First-principles data

According to DFT (LDA), Cs2NaNbSe4 [I-42m] has an average volume per atom of 31.8 Å^3/atom.
At the HSE12s level, Y5SbP4 [Immm, No. 71] shows an average volume per atom of 24.1 Å^3/atom.
According to SG4, Sc2ZnGa [P4/mmm, No. 123] has an average volume per atom of 18.1 Å^3/atom.
At the PET-OMat-S (machine-learned potential) level, Ac4Se3SBr4 [I-42m, No. 121] shows an average volume per atom of 34.1 Å^3/atom.
At the r2SCAN+SOC level, Mo2CuC [P6_3/mmc, No. 194] shows an average volume per atom of 12.8 Å^3/atom.
At the HISS level, CdSnBi2 [I-42d, No. 122] shows an average volume per atom of 37.4 Å^3/atom.
According to DFT-r2SCAN, potassium metagallate [P-3m1, No. 164] has an average volume per atom of 12.2 Å^3/atom. Experimentally, KGaO2 (Pbca) has a volume of 15.07 Å³/atom (diffraction).
According to DFT-HSE06, A15 trichromium silicide (biaxially strained by -1.2% in the (001) plane) has an average volume per atom of 10.8 Å^3/atom. Experimentally, unstrained Cr3Si (Pm-3n) has a volume of 11.81 Å³/atom (diffraction).